Relaxed structures from a DFT study of Br on F's site in CaF2 (Fm-3m)

They can include metastable forms and reference structures, such as a clean host or a free molecule. Learned potentials proposed many of the starting structures, and made any amorphous part.

A periodic cell (BrCa20F39, charge +3, net moment 1 μB), relaxed in DD-RSH-CAM:
60
Lattice="-2.7192 5.4383 8.1575 8.1575 5.4383 2.7192 -8.1575 5.4383 -2.7192" pbc="T T T"
Br -6.759 6.831 -1.365
F -4.03 4.145 -1.303
F -4.908 6.835 -1.319
Ca -2.687 2.733 -0.089
Ca -0.058 5.497 0.014
Ca -2.757 8.168 0.098
Ca -5.309 5.046 0.266
F -6.827 6.813 1.003
F -0.449 1.398 1.319
F -4.119 6.686 1.316
F -1.421 9.585 1.318
F -1.385 4.074 1.388
F 1.358 4.174 1.362
F 1.358 6.809 1.364
F -4.121 9.471 1.371
F 1.352 9.467 1.367
F -3.976 3.908 1.468
F -1.389 6.839 1.454
Ca 2.775 5.497 2.714
Ca -5.44 8.183 2.726
Ca -2.737 5.492 2.789
Ca 0.02 8.117 2.773
Ca -2.779 10.778 2.774
Ca -0.138 3.151 2.963
F -1.386 12.36 3.925
F 4.373 6.724 4.018
F -9.503 9.462 4.032
F -1.367 9.553 4.041
F -4.078 6.834 4.086
F 1.483 6.795 4.149
F -4.085 9.472 4.085
F 1.34 9.454 4.138
F -6.797 9.556 4.128
F -4.083 12.159 4.086
F 1.358 4.154 4.178
F -1.443 4.264 4.218
F -1.294 6.866 4.269
Ca -0.067 10.961 5.324
Ca -2.726 8.19 5.439
Ca -5.391 10.783 5.399
Ca -2.79 13.546 5.382
Ca 2.789 8.107 5.504
Ca 0.07 5.515 5.554
F 1.289 12.308 6.628
F -1.358 9.594 6.704
F 1.453 9.713 6.662
F -1.484 12.235 6.735
F -4.044 9.475 6.796
F 4.08 9.518 6.805
F -4.037 6.69 6.86
F 1.377 6.929 6.95
F -4.37 12.164 6.869
F -1.329 6.813 7.186
Ca 0.148 8.611 7.915
Ca -2.853 15.921 7.916
Ca 2.741 10.936 8.102
Ca -0.025 13.557 8.117
F 3.975 9.348 9.423
F 1.387 12.28 9.435
F 1.386 9.523 9.498

A periodic cell (BrCa20F39, charge +2), relaxed in DD-RSH-CAM:
60
Lattice="-2.7192 5.4383 8.1575 8.1575 5.4383 2.7192 -8.1575 5.4383 -2.7192" pbc="T T T"
Br -6.588 6.827 -1.351
F -4.057 4.143 -1.262
F -4.691 6.827 -1.311
Ca -2.687 2.741 -0.063
Ca -0.054 5.478 0.009
Ca -2.763 8.18 0.065
Ca -5.339 5.122 0.33
F -0.324 1.401 1.326
F -4.082 6.701 1.349
F -1.415 9.617 1.29
F -1.369 4.041 1.414
F 1.35 4.195 1.351
F -6.827 6.836 1.437
F -1.379 6.839 1.369
F 1.352 6.804 1.363
F 4.081 6.842 1.363
F 1.338 9.449 1.371
F -4.119 9.462 1.372
F -3.981 3.924 1.477
Ca 2.76 5.472 2.716
Ca 0.009 8.137 2.729
Ca -2.703 5.475 2.782
Ca -5.469 8.15 2.759
Ca -2.776 10.761 2.783
Ca -0.068 3.041 2.981
F -1.411 12.319 3.931
F -9.497 9.455 4.035
F -1.361 9.537 4.049
F 4.365 6.736 4.06
F -4.076 6.802 4.099
F -1.311 6.832 4.072
F 1.48 6.803 4.123
F 1.332 9.436 4.14
F -4.099 9.471 4.095
F -6.816 9.556 4.13
F -4.09 12.15 4.094
F -1.415 4.204 4.199
F 1.38 4.169 4.162
Ca -2.707 8.153 5.424
Ca -5.425 10.791 5.412
Ca -0.057 10.976 5.369
Ca -2.785 13.547 5.398
Ca 0.038 5.522 5.501
Ca 2.793 8.092 5.496
F -1.363 6.843 6.729
F -1.383 9.626 6.71
F 1.455 9.687 6.658
F -4.062 9.481 6.795
F 4.084 9.503 6.813
F -4.338 12.19 6.828
F -1.473 12.249 6.754
F 1.308 12.283 6.822
F -4.089 6.717 6.88
F 1.383 6.903 6.91
Ca 0.106 8.541 7.853
Ca -2.79 16.032 7.898
Ca 2.723 10.93 8.13
Ca -0.028 13.579 8.159
F 4.003 9.392 9.443
F 1.365 9.515 9.457

A periodic cell (BrCa20F39, charge +1, net moment 1 μB), relaxed in DD-RSH-CAM with forces of up to 0.20 eV/Å left:
60
Lattice="-2.7192 5.4383 8.1575 8.1575 5.4383 2.7192 -8.1575 5.4383 -2.7192" pbc="T T T"
F -4.008 4.058 -1.283
Br -6.788 6.804 -1.348
F -4.328 6.789 -1.334
Ca -2.618 2.672 0.004
Ca -0.007 5.47 0.023
Ca -2.803 8.112 0.01
Ca -5.257 5.171 0.229
F -1.415 9.498 1.298
F -1.347 4.101 1.428
F 1.367 4.188 1.365
F -4.081 6.722 1.389
F -1.379 6.812 1.354
F 1.367 6.801 1.366
F 4.111 6.811 1.38
F 1.366 9.426 1.367
F -4.11 9.477 1.351
F -3.952 3.956 1.456
F -6.813 6.863 1.47
Ca 2.739 5.47 2.711
Ca 0.021 8.144 2.707
Ca -2.704 10.841 2.722
Ca -2.699 5.486 2.776
Ca -5.455 8.179 2.756
Ca -0.128 2.992 2.962
F -1.328 9.566 4.04
F 1.347 4.159 4.149
F -4.071 6.829 4.085
F 1.426 6.816 4.104
F 4.212 6.752 4.08
F 7.065 6.791 4.068
F -1.325 6.851 4.052
F -9.539 9.487 4.072
F -4.072 9.523 4.086
F 1.396 9.486 4.101
F -6.814 9.567 4.132
F -4.072 12.194 4.087
F -1.394 12.317 4.054
F -1.428 4.199 4.206
Ca -2.69 8.179 5.417
Ca -0.006 10.962 5.399
Ca -2.778 13.551 5.439
Ca 0.02 5.521 5.49
Ca 2.794 8.111 5.452
Ca -5.44 10.842 5.451
F -1.33 6.863 6.702
F -1.333 9.6 6.739
F 1.446 9.643 6.681
F -4.062 6.723 6.783
F 1.406 6.879 6.836
F -4.034 9.478 6.82
F 4.086 9.519 6.805
F -4.195 12.191 6.81
F -1.411 12.254 6.788
F 1.341 12.289 6.84
Ca 0.145 8.439 7.921
Ca -2.883 16.055 7.948
Ca 2.716 10.925 8.117
Ca -0.007 13.584 8.184
F 3.969 9.398 9.438
F 1.362 9.539 9.463

A periodic cell (BrCa20F39), relaxed in DD-RSH-CAM with forces of up to 0.21 eV/Å left:
60
Lattice="-2.7192 5.4383 8.1575 8.1575 5.4383 2.7192 -8.1575 5.4383 -2.7192" pbc="T T T"
F -4.021 4.026 -1.312
Br -6.783 6.806 -1.347
Ca -2.667 2.663 0.009
Ca 0.024 5.453 0.015
Ca -2.753 8.107 0.006
Ca -5.244 5.25 0.147
F -1.366 6.789 1.347
F -1.401 9.466 1.326
F -3.971 3.989 1.434
F -1.352 4.098 1.417
F 1.368 4.224 1.366
F -4.079 6.747 1.405
F 1.367 6.804 1.368
F 4.099 6.79 1.386
F 1.369 9.385 1.367
F -4.106 9.481 1.35
F -6.821 6.878 1.528
Ca 2.712 5.454 2.719
Ca 0.015 8.159 2.71
Ca -2.737 10.867 2.704
Ca -2.707 5.478 2.763
Ca -5.454 8.185 2.751
Ca -0.136 2.923 2.914
F -1.356 6.845 4.024
F 1.326 4.149 4.133
F 6.648 6.741 4.062
F -4.071 6.828 4.086
F 1.347 6.825 4.098
F 4.024 6.766 4.09
F -9.558 9.514 4.085
F -4.071 9.525 4.086
F 1.418 9.517 4.086
F -6.807 9.567 4.121
F -1.335 9.567 4.051
F -4.072 12.223 4.086
F -1.392 12.302 4.08
F -1.421 4.184 4.187
Ca 2.762 8.132 5.442
Ca -2.688 8.184 5.421
Ca 0.008 10.946 5.403
Ca 0.007 5.508 5.488
Ca -5.405 10.867 5.467
Ca -2.748 13.571 5.451
F -1.328 6.871 6.647
F 1.436 9.622 6.705
F -4.066 6.748 6.765
F 1.404 6.864 6.812
F -4.038 9.482 6.822
F 4.086 9.525 6.804
F -1.311 9.584 6.756
F -6.628 12.178 6.831
F -4.009 12.203 6.801
F -1.332 12.261 6.792
F 1.372 12.283 6.868
Ca 0.151 8.363 7.979
Ca -2.902 16.123 8.018
Ca 2.722 10.915 8.13
Ca -0.002 13.595 8.18
F 3.985 9.426 9.453
F 1.366 9.535 9.475

A periodic cell (BrCa20F39, charge -1, net moment 1 μB), relaxed in DD-RSH-CAM:
60
Lattice="-2.7192 5.4383 8.1575 8.1575 5.4383 2.7192 -8.1575 5.4383 -2.7192" pbc="T T T"
Br -6.818 6.624 -1.55
F -3.916 6.701 -1.269
Ca -2.707 2.583 -0.021
Ca -0.014 5.441 0.013
Ca -2.796 8.146 0.001
Ca -5.259 5.236 0.124
F -1.401 6.774 1.307
F -3.987 3.967 1.403
F -1.36 4.118 1.392
F 1.34 4.125 1.36
F -4.104 6.72 1.411
F 1.325 6.715 1.367
F -6.807 6.849 1.42
F -4.181 9.397 1.399
F -1.328 9.36 1.432
F 1.519 9.251 1.557
Ca 7.618 5.249 2.583
Ca -2.764 10.857 2.616
Ca -2.723 5.45 2.726
Ca 2.777 5.413 2.693
Ca -5.489 8.148 2.748
Ca 0.035 8.094 2.743
Ca -0.093 2.865 2.823
F -1.394 6.795 3.965
F -1.34 9.56 4.049
F 1.315 4.123 4.115
F -4.105 6.819 4.058
F 1.328 6.8 4.127
F 3.95 6.797 4.116
F -4.105 9.534 4.061
F 1.402 9.517 4.15
F -9.659 9.612 4.126
F -6.854 9.553 4.101
F -4.048 12.221 4.063
F -1.36 12.274 4.098
F -1.396 4.129 4.153
F 6.684 6.911 4.218
Ca -2.698 8.228 5.351
Ca 0.005 10.957 5.383
Ca -2.724 13.55 5.412
Ca -0.013 5.485 5.473
Ca 2.746 8.141 5.462
Ca -5.407 10.866 5.474
F -1.149 7.098 6.464
F -3.971 6.841 6.649
F 1.422 9.625 6.717
F -1.339 9.688 6.748
F 1.449 6.844 6.846
F -6.703 9.466 6.816
F -4.039 9.474 6.804
F 4.087 9.53 6.764
F -4.003 12.164 6.767
F -1.338 12.325 6.79
F 1.338 12.273 6.81
Ca 0.077 8.357 7.912
Ca 2.68 10.91 8.183
Ca -0.046 13.627 8.16
F 3.966 9.298 9.329
F 1.269 9.457 9.404
F 1.273 12.288 9.438

A periodic cell (BrCa20F39, charge -2), relaxed in DD-RSH-CAM with forces of up to 0.14 eV/Å left:
60
Lattice="-2.7192 5.4383 8.1575 8.1575 5.4383 2.7192 -8.1575 5.4383 -2.7192" pbc="T T T"
Br -6.813 6.547 -1.594
F -3.891 6.667 -1.212
Ca -2.746 2.486 -0.034
Ca -0.031 5.442 0.021
Ca -2.805 8.222 0.005
Ca -5.22 5.232 0.121
F 1.348 4.084 1.332
F -1.423 6.793 1.292
F -3.973 3.962 1.41
F -1.33 4.171 1.417
F -4.117 6.702 1.439
F 1.294 6.678 1.39
F -6.799 6.86 1.395
F -4.235 9.327 1.454
F -1.232 9.341 1.458
F 1.617 9.193 1.643
Ca -2.778 10.863 2.493
Ca 7.509 5.274 2.567
Ca -2.728 5.449 2.719
Ca 2.916 5.393 2.678
Ca -0.061 2.878 2.809
Ca -5.506 8.126 2.772
Ca 0.059 8.079 2.756
F -1.408 6.794 3.944
F -1.328 9.562 4.044
F -1.389 4.131 4.149
F 1.309 4.136 4.12
F -4.119 6.822 4.06
F -4.112 9.544 4.063
F -9.632 9.603 4.108
F -6.857 9.559 4.097
F -4.043 12.227 4.062
F -1.321 12.291 4.122
F 1.287 6.832 4.188
F 3.862 6.847 4.163
F 1.416 9.548 4.181
F 6.697 7.02 4.291
Ca -2.704 8.251 5.321
Ca 0.008 10.965 5.373
Ca -2.708 13.537 5.39
Ca -0.015 5.481 5.467
Ca 2.728 8.167 5.502
Ca -5.39 10.868 5.492
F -1.127 7.13 6.411
F -3.915 6.881 6.602
F 1.391 9.628 6.734
F -1.357 9.707 6.728
F -3.975 12.148 6.746
F -6.674 9.465 6.798
F -4.028 9.476 6.805
F 4.086 9.538 6.76
F -1.34 12.328 6.8
F 1.314 12.274 6.787
F 1.445 6.846 6.892
Ca 0.013 8.348 7.89
Ca -0.07 13.655 8.138
Ca 2.651 10.898 8.272
F 4.002 9.254 9.29
F 1.223 9.359 9.353
F 1.185 12.329 9.361
